crystal; space group; case; functional; remark; result; measured
Heusler TiFe2Sn; Fm-3m; biaxial ε∥ = +0.5%, (001) plane; PBEsol; -; mean atomic volume 13.4 A^3/atom; unstrained TiFe2Sn (Fm-3m): volume = 13.96 Å³/atom (diffraction)
W3NbS4Se4; P-6m2; -; GFN1-xTB (tight binding); -; calculated band gap Eg 0.00 eV; -
monoclinic Mg5HgO6; P2/m; -; RPBE; -; hole effective mass (harmonic mean over directions) 1.164 m_0; -
monoclinic CuSbCl4; C2/m; -; LDA; -; lowest q = 0 optical phonon frequency ν_opt (minus sign if imaginary) -34.23 cm⁻¹; -
TaRu2Al; P4/mmm; -; LDA; -; mean atomic volume 14.2 A^3/atom; -
orthorhombic Hf3ZrC3As; Pmmm; -; LDA; doubtful: it includes the strain energy of another functional's geometry; E_f -0.85 eV per atom; -
tetragonal Zr3CN2; I4/mmm; -; revPBE; -; calculated band gap Eg 0.00 eV; -
trigonal CrMnPSb; P3m1; -; r2SCAN; -; magnetization M 1.36 μB per atom; -
monoclinic AuAsP2O7; C2; -; r²SCAN+rVV10; doubtful: it includes the strain energy of another functional's geometry; E_f -1.65 eV per atom; -
orthorhombic InGa4P5; Imm2; +1.5% uniaxial deformation along [100]; WC; -; hole effective mass (harmonic mean over directions) 0.173 m_0; -
gamma′-Fe4C; -; collinear AFM, moments changing sign from one (111) plane to the next; LDA; doubtful: it includes the strain energy of another functional's geometry; energy difference E − E(FM start) 98.08 meV per Fe atom; -
Zn6MoWN8; Pm; +1% biaxial strain in the (010) plane; PBEsol; -; mean atomic volume 12.2 A^3/atom; -
trigonal Li2Pb2Mg2O5; P-3m1; -; HSE06@PBE; -; calculated Eg (direct) 1.173 eV; -
orthorhombic Sc2BiAl3O9; Cmmm; -; PBE; -; mean atomic volume 10.2 A^3/atom; -
monoclinic CrNiAs2Se6; C2; at a pressure of 2 GPa; rev-vdW-DF2; -; "distance from nickel to the furthest atom in its first coordination sphere 2.425 Å; ΔV/V -4.861 %"; -
monoclinic Ti4GeSi7; C2; -3% uniaxial deformation along [001]; PET-OMAD-S (machine-learned potential); -; "strain-induced change in total energy 15.08 meV per atom; uniaxial stress (tension positive) -11.96 GPa"; -